Simulation summary

- NaYMgCl6 (space group R3), element: Na, temperature: 600, vacancies: 2: PET-MAD, by classical dynamics (remark: an upper limit) log10 of the Na tracer diffusion coefficient (or its upper bound) at 600 K with 2% Na vacancies, from MD with a universal interatomic potential -6.14 cm²/s, log10 partial ionic conductivity of sodium at 600 K with 2% of Na sites unoccupied (MD with a universal ML force field, value or upper bound) -2.07 S/cm
- Mg2Cu (space group Fddd, No. 70), (011)-oriented surface: r2SCAN meta-GGA work function Φ 3.74 eV
- cadmium thioindate (CdIn2S4) (space group I-4, No. 82): DD-RSH-CAM computed DD-RSH-CAM band gap 3.11 eV; vs observed: CdIn2S4 (Fd-3m): band gap = 2.28 eV (300 K, indirect, absorption)
- PbTaF7 (space group P-1): r2SCAN meta-GGA formation energy -3.23 eV/atom
- alpha-quartz germanium oxide: r2SCAN+rVV10 total magnetic moment per atom 0.00 μ_B/atom
- calcium sulphate (CaSO4) (space group I-4, No. 82): r2SCAN meta-GGA mean atomic volume 24.5 Å³ per atom; vs observed: CaSO4 (Cmcm): volume = 12.72 Å³/atom (diffraction)
- TlPd2S3 (space group R-3m, No. 166): r2SCAN+rVV10 calculated density 6.68 g/cm3, energy relative to competing phases 6 meV atom⁻¹, cohesive energy (E_coh) 3.86 eV/atom
- GdNiSb2 (space group P4/nmm): r2SCAN meta-GGA largest local moment 7.10 μB, magnetisation μ0M 0.00 T, abs(P(EF)) 0.0 %, energy of the lowest non-ferromagnetic order relative to the ferromagnetic state -10 meV per magnetic atom